First-principles data

compound; symmetry; system; expt.; functional; remark; average volume per atom [Å^3/atom]
zinc-blende BP; F-43m; -; volume 11.68 Å³/atom (diffraction); PET-OMat-S (machine-learned potential); -; 11.7
hcp Ir; P63/mmc; -; Ir (Fm-3m): volume 14.15 Å³/atom (diffraction); PBEsol; -; 14.1
hexagonal WMo3S8; P-6m2; (0001)-plane biaxial strain: +1%; -; GFN1-xTB (tight binding); doubtful: it relaxed to a cell whose proportions differ from the given one's by over 8%; 17.9
RbKCuBr4; I-4m2; -; -; r2SCAN; -; 37.8
orthorhombic TiVSiGe; Pmm2; -; -; rSCAN; -; 14.5
tetragonal CaCu2VF8; I-4; -; -; PBE+U; -; 12.3
Al4AsP3; P-43m; -; -; r2SCAN; -; 21.1
trigonal InAlN2; P3m1; -; -; PBEsol; -; 12.9